Computed values

BiLiO3 (space group R32)
functional: SevenNet-l3i5 (machine-learned potential)
atomic volume: 12.4 Å^3/atom

ordered Sn0.25Si0.75 (space group P-4m2)
functional: PET-OMat-S (machine-learned potential)
atomic volume: 23.8 Å^3/atom

ordered Zr0.5Ti0.5I4 (space group C2)
functional: SevenNet-l3i5+D3(BJ) (machine-learned potential)
atomic volume: 37.5 Å^3/atom

ordered Ga0.5Al0.5N (space group Pmn2_1), +1.2% uniaxial strain along [100]
functional: GGA-PBE
atomic volume: 11.3 Å^3/atom

ZnSnO3 (space group C2/m)
functional: GGA-PBEsol
atomic volume: 13.4 Å^3/atom

CdBeNBr (space group P3m1), at 5 GPa
functional: GGA-PBE
atomic volume: 17.7 Å^3/atom

Pd7Gd3P4 (space group C2/m)
functional: PBE+U
atomic volume: 17.1 Å^3/atom
experiment: volume = 16.67 Å³/atom (293 K, diffraction)

Pb3SiO8 (space group C2/m)
functional: SevenNet-0 (machine-learned potential)
atomic volume: 12.8 Å^3/atom

Ru6Rh7Co (space group P3m1), -1% biaxial strain in the (0001) plane
functional: MACE-MPA-0 (machine-learned potential)
atomic volume: 13.6 Å^3/atom

Zn5Pt5Li2 (space group Cmm2)
functional: GGA-PBEsol
atomic volume: 16.4 Å^3/atom

MoSeTe (space group P-6m2)
functional: vdW-DF
atomic volume: 26.4 Å^3/atom

ordered In0.25Al0.75N (space group P3m1), -1% biaxial strain in the (0001) plane
functional: PET-MAD-S 1.6 (machine-learned potential)
atomic volume: 11.5 Å^3/atom

ordered MoSe0.5Te1.5 (space group Pm)
functional: PBE+D3(BJ)
atomic volume: 23.2 Å^3/atom

PbSiS4 (space group I-4), at 3 GPa
functional: rev-vdW-DF2
atomic volume: 23.1 Å^3/atom

Mn2CdTe3 (space group P3m1)
functional: GGA-PBE
atomic volume: 25.5 Å^3/atom

MoCo2 (space group Fd-3m)
functional: DFT-LDA
remark: doubtful
atomic volume: 11.3 Å^3/atom